First-principles data

ordered TaSe<sub>0.75</sub>S<sub>1.25</sub> (R3m) / r²SCAN+D3(BJ) / heat of formation: -1.12 eV per atom
SnPt<sub>2</sub>SeS<sub>2</sub> (C2/m) / r2SCAN meta-GGA / density of states within about 0.4 eV of the Fermi energy: 0.184 states/eV per atom
Cd<sub>2</sub>SnGeP<sub>4</sub> (P1) / SG4 / average volume per atom: 23.6 Å³/atom
SiGe<sub>5</sub>O<sub>12</sub> (Cm), under 3 GPa / r2SCAN meta-GGA / average volume per atom: 13.3 Å³/atom
Ca<sub>3</sub>AsClBr<sub>2</sub> (P4/mmm) / DFT (PBEsol) / average volume per atom: 28.0 Å³/atom
Ta<sub>2</sub>CrFeRu<sub>2</sub> (C2/m) / WC / density of states within about 0.2 eV of the Fermi energy: 1.057 states/eV per atom / near-E<sub>F</sub> spin polarization: -15.66 % / largest local spin magnetic moment μ<sub>spin</sub>: 1.799 Bohr magnetons
TaMnNi<sub>5</sub>Rh (Pmmm), uniaxial strain ∥ [010]: +0.8% / PET-OMat-S (machine-learned potential) / average volume per atom: 12.3 Å³/atom
C10H8N2O2Te (P-1) / PBEsol+D3(BJ) (remark: doubtful) / hole effective mass (harmonic mean over directions): 2.100 m0
Mg<sub>2</sub>Sn<sub>2</sub>P<sub>3</sub>As (C2) / GLLB-SC / calculated bandgap energy: 2.27 eV
PdNiSn (P4/nmm) / r2SCAN meta-GGA / heat of formation: -0.29 eV per atom
cubic CsPbCl3 (Pm-3m) / DFT-LDA / lowest zone-center optical phonon frequency (negative if imaginary): -30.25 cm⁻¹
ordered In<sub>0.5</sub>Ga<sub>0.5</sub>P (P3m1), (0001)-plane biaxial strain: +1.5%, cell clamped out of plane / vdW-DF-cx / effective mass of electrons: 0.07 m0 [experiment: In0.5Ga0.5P (alloy, F-43m): electron mass 0.092 m_e (film, optically detected cyclotron resonance)]
Sc<sub>2</sub>AsTe (R-3m), uniaxial strain ∥ [11-20]: +1% / DFT (PBEsol) / density of states within about 0.2 eV of the Fermi energy: 0.461 states/eV per atom / Fermi velocity averaged over the Fermi surface: 4.739 10⁵ m/s / ΔE vs. the undeformed cell: 0.745 meV atom⁻¹ / uniaxial tensile stress (negative in compression): 1.060 GPa
Ca<sub>3</sub>WO<sub>6</sub> (P2<sub>1</sub>/c), +1% biaxial strain parallel to (100) / GLLB-SC / calculated direct band gap: 5.779 eV
Ta<sub>2</sub>V<sub>3</sub>W (R-3m), +2% biaxial strain parallel to (11-20) / HISS+SOC / density of states within about 0.2 eV of the Fermi energy: 0.263 states/eV per atom
MgReF<sub>6</sub> (R-3), under 10 GPa / TASK / magnetization M: 0.38 μ_B/atom